DFT results

SOGGA predicts that Ni substituting for Ge in Cu2ZnGeTe4 in I-42m (1 in 4) (remark: doubtful) has a substitution energy E_sub of 0.46 eV.
DFT (r2SCAN) gives sulfur replacing nitrogen (site 3 of 7) in In3GaAl3N7 in #160 (1 out of 21) an a of 3.320 angstrom, a lattice constant c of 57.98 angstrom, a doped-site bond distance d_avg, averaged over the 4 nearest neighbours of 2.393 angstrom and a volumetric strain based on volume per atom of 3.730 %.
WC predicts that silver replacing indium in Rh3In3Ga in #166 (16.7% Ag doping) has a density of states N(E) averaged over approximately E_F ± 0.4 eV of 0.473 states/eV per atom.
hybrid DFT (HSE06) gives indium replacing gold in Hf4IrAu in #123 (25% In doping) a density of states N(E) averaged over approximately E_F ± 0.4 eV of 0.415 states/eV per atom.
rMS-RPBEl gives the neutral antimony vacancy in Sr4Sb3 in #220 (28 atoms per supercell) a density of states N(E) averaged over approximately E_F ± 0.4 eV of 0.457 states/eV per atom.
r2SCAN+rVV10 predicts that Ta4MoCr in P4/mmm has an atomic volume of 16.3 Å3/atom.
hybrid DFT (HSE06) gives a (001)-oriented surface of Ba2PbF6 in #71 (film thickness 19.2 Å) an ionization energy of 6.11 eV.
DFT-PBEsol gives zinc metatitanate (ZnTiO3) in #36 an elastic Debye temperature θ_D of 538.0 K.
DFT (r2SCAN) predicts that LaNi2GeN in Cmcm has a formation energy from the elements of -0.75 eV/atom.
HSE12s predicts that Bi2In2Sb2Te9 in #12 has a calculated direct band gap of 0.596 eV.
DFT (LDA) predicts that the (100) surface of Au4InSi in P-1 (13.4 Å film) has a calculated band gap of 0.00 eV.
hybrid DFT (HSE06) gives silicon replacing arsenic in ZrPt5As in #123 (1 out of 4) a substitution energy E_sub of -1.61 eV.
GAM predicts that a neutral I interstitial in RuI3 in P63/mcm (24-atom cell) (remark: doubtful: the cells may differ in a second way, such as a distortion that only some of them made, so their differences needn't come from the stated change) has a density of states N(E) averaged over approximately E_F ± 0.4 eV of 0.549 states/eV per atom.
PET-OMAD-S (machine-learned potential) gives CuAg3Si2S2Se4 in #1 a formation energy from the elements of -0.28 eV/atom.
rev-vdW-DF2 predicts that Mg4IrPtAl2 in #187 has a density of states N(E) averaged over approximately E_F ± 0.2 eV of 0.414 states/eV per atom.
r2SCAN+SOC predicts that the neutral antimony vacancy (5-fold site) in Sr2Rh4BiSb3 in #21 (30-atom cell, chemical potentials of the pure elements) (remark: doubtful: it includes the strain energy of another functional's geometry) has a formation energy of 3.44 eV.
DFT (LDA) predicts that the neutral copper vacancy in MgCu2SbS4 in #121 (32 atoms per supercell) has a density of states N(E) averaged over approximately E_F ± 0.4 eV of 0.317 states/eV per atom.
DFT-PBEsol predicts that a (11-20)-oriented surface of Sc3S2 in #166 (film thickness 5.3 Å) has a work function of 3.11 eV.
DFT (LDA) predicts that Bi substituting for Te (next to 3 Hf) in a sheet of Hf3TiTe8 (1 in 24) (remark: doubtful: it includes the strain energy of another functional's geometry) has a substitution energy E_sub of 1.70 eV.
DFT-PBEsol predicts that alpha-sodium monouranate has an atomic volume of 13.8 Å3/atom. In experiments on Na2UO4 (Pccn), the volume is 14.49 Å³/atom (diffraction).
DFT (r2SCAN) gives a (001)-oriented surface of europium(II) hydride (EuH2) in #62 (film thickness 3.5 Å) a magnetization M of 2.33 μB per atom.
hybrid DFT (HSE06) gives the (001) surface of VNi3 in Pmmn (8.7 Å film) a work function of 4.88 eV.
hybrid DFT (HSE06) predicts that the neutral cadmium vacancy in CdI3 in #5 (32 atoms per supercell) has a calculated widest band gap in the vicinity of the Fermi level of 1.526 eV and a calculated ε(lowest unoccupied) − ε(highest occupied) of 1.526 eV.
hybrid DFT (HSE06) gives a (110)-oriented surface of SrTl in #221 (film thickness 11.4 Å) a density of states N(E) averaged over approximately E_F ± 0.2 eV of 0.563 states/eV per atom.
sX-LDA predicts that selenium replacing bromine in a sheet of scandium bromide (ScBr3) (16.7% Se doping) has a calculated widest band gap in the vicinity of the Fermi level of 1.982 eV, a calculated ε(lowest unoccupied) − ε(highest occupied) of 1.452 eV, a net spin magnetization integrated over the cell of 1 μB and a largest single-site spin moment (m_max) of 0.585 μB.
HSE12s predicts that a (010)-oriented surface of Au6Ag5Ge in #12 (film thickness 8.6 Å) has a work function of 4.29 eV.
HISS gives a (11-20)-oriented surface of ordered In0.5Al0.5Sb0.5As0.5 in #156 (film thickness 17.3 Å) a calculated direct band gap of 1.437 eV.
BLYP gives Ag7Au2Cu6 in #146 (remark: doubtful: it includes the strain energy of another functional's geometry) a formation energy from the elements of 0.21 eV/atom.
HISS gives Pd3Se2 in #63 a calculated band gap of 0.00 eV.
DFT (r2SCAN) gives ScZr4 in #12 a density of states N(E) averaged over approximately E_F ± 0.4 eV of 1.381 states/eV per atom.
HLE17 gives chlorine replacing selenium (next to 1 Ti and 2 Zr) in ordered Zr0.5Ti0.5Se2 in #10 (1 out of 16) a density of states N(E) averaged over approximately E_F ± 0.4 eV of 0.487 states/eV per atom.
DFT (LDA) gives a (11-20)-oriented surface of GaBP2 in #156 (film thickness 8.7 Å) (remark: doubtful: it includes the strain energy of another functional's geometry) a specific surface energy of 0.56 J/m².